Simulation summary

Crystal & Symmetry & Case & measured & Theory & Remark & Result \\
\hline
ordered PbS₀.₄Se₀.₄Te₀.₂ & C2/m & uniaxial strain ∥ [010]: -1.5% & - & HSE06 & - & calculated E_gap 0.78 eV \\
lithium thioantimonite & R3̄ & +1% equibiaxial strain in (0001) & - & MACE-MPA-0 (machine-learned potential) & - & average volume per atom 21.0 A^3/atom \\
Ni₅PdIn₉ & P31m & - & - & PET-OMat-S (machine-learned potential) & - & C44 45.56 GPa; VRH Poisson's ratio 0.296; longitudinal sound velocity vl (polycrystalline) 4.162 km/s; isotropic aggregate VS 2.239 km/s; Debye temperature from elastic wave velocities 280.6 K \\
Ru₈Si & I4/mmm & uniaxial strain ∥ [110]: +1.2% & - & r2SCAN & - & strain averaged over the two transverse directions -0.386 % \\
Hf₄TiBN₄ & I4/m & - & - & MACE-MPA-0 (machine-learned potential) & - & average volume per atom 11.6 A^3/atom \\
CoPt₂Cu₃ & Pmmm & - & - & PBEsol & - & average volume per atom 12.6 A^3/atom \\
Ga2Bi2Te5 & P-3m1 & - & - & MACE-MPA-0 (machine-learned potential) & doubtful: it includes the strain energy of another functional's geometry & formation energy per atom -0.26 eV atom⁻¹ \\
rhombohedral Al4C3 & R-3m & - & band gap = 2.3 eV (single crystal, optical absorption) & rMGGAC & - & calculated E_gap 1.95 eV \\
C₄H₆N₂Se₂Ge & Pmmn & - & - & r2SCAN+D3(BJ) & - & calculated E_gap 3.30 eV \\
NbLi7 & Fm-3m & - & - & SCAN & doubtful: a missing or small moment may come from starting with too little spin, or none & D(E) averaged from about 0.2 eV below to about 0.2 eV above EF 1.492 states/eV per atom \\
alpha-cristobalite GeO2 & P41212 & +1% uniaxial strain along [100] & - & r2SCAN & - & E_strain 0.032 meV/atom; longitudinal stress in uniaxial tension (+) or compression (−) 0.420 GPa \\
InGa6P4Sb3 & Cm & - & - & r2SCAN & - & average volume per atom 24.3 A^3/atom \\
Mn₂Au₅Si & Pbam & - & - & PET-OMat-S (machine-learned potential) & - & formation energy per atom -0.02 eV atom⁻¹ \\
Ni₇Ge & P6̄m2 & - & - & r2SCAN-L & - & D(E) averaged from about 0.2 eV below to about 0.2 eV above EF 1.449 states/eV per atom; spin polarization P close to the Fermi level -65.19 %; largest atomic spin magnetic moment 0.602 μ_B \\
KIrTe₂ & R3̄m & - & - & HSE06 & - & crystallographic density Dx 7.189 g/cc; average nearest-neighbour interatomic distance 2.892 angstrom; unit-cell edge length a 4.089 angstrom; c 23.29 angstrom; average Te-site bond length (3 nearest neighbors) 2.686 angstrom \\
CuAu-ordered InGaP2 & P-4m2 & - & - & PBEsol & - & Debye temperature from elastic wave velocities 350.5 K \\
ordered In₀.₅Al₀.₅BP₂ & P3m1 & - & - & rVV10 & doubtful: it includes the strain energy of another functional's geometry & formation energy per atom -0.03 eV atom⁻¹ \\
Ir₄HgAl₃ & P4/mmm & - & - & PBEsol & - & average volume per atom 14.3 A^3/atom \\
MgLi₂SnS₄ & I4̄2m & - & - & PBEsol+D3(BJ) & - & formation energy per atom -1.18 eV atom⁻¹ \\
CrPd2O6 & C2/m & spins alternating (010) planes & - & rev-vdW-DF2 & - & average volume per atom 11.4 A^3/atom \\
Na₂N₂F & C2/m & - & - & PET-MAD-S 1.6 (machine-learned potential) & without LO-TO splitting & highest optical phonon frequency at Γ 1934 cm⁻¹ \\
Ni₂AuCuSn₄ & P3̄1m & - & - & PET-OMat-S (machine-learned potential) & - & average volume per atom 19.2 A^3/atom \\
PbCdTe₂ & C2/m & - & - & r2SCAN & - & average volume per atom 31.4 A^3/atom \\
ordered Mg₀.₄Zn₀.₆S₀.₄Te₀.₆ & R3m & uniaxial strain ∥ [11̄00]: -2% & - & HSE06 & - & calculated E_gap 1.53 eV \\
Ge₂SiC & R3̄m & at a pressure of 0.5 GPa & - & r2SCAN+rVV10 & - & unit-cell edge length a 3.722 angstrom; c 35.48 angstrom; crystallographic density Dx 4.339 g/cc; average nearest-neighbour interatomic distance 2.135 angstrom; shortest Ge–neighbor distance in the first coordination shell 1.937 angstrom; maximum first-shell Ge–neighbour separation r_max 2.369 angstrom \\
LiMnSb & P4/nmm & - & - & LDA & not the ground state & calculated E_gap 0.00 eV \\
KAgO₂ & Pmmm & - & - & HSE06 & - & effective mass of electrons 0.73 m_0 \\
disodium cyanamide & C2/m & -1% equibiaxial strain in (001) & - & r2SCAN & - & directionally averaged hole effective mass (harmonic mean) 2.299 m_0; E_strain 0.573 meV/atom; mean biaxial stress (tension positive) -0.851 GPa \\
AgCo₃CuAl₃ & P4mm & - & - & MACE-MPA-0 (machine-learned potential) & - & formation energy per atom -0.07 eV atom⁻¹ \\
Mg₃SnSi₂O₈ & C2/m & -2% equibiaxial strain in (100) & - & HSE06 & - & average volume per atom 12.0 A^3/atom \\
YCoF₆ & R3̄ & - & - & r2SCAN & - & formation energy per atom -3.24 eV atom⁻¹ \\
In₆S₂OSe₆ & Imm2 & - & - & LDA & doubtful & directionally averaged hole effective mass (harmonic mean) 1.698 m_0 \\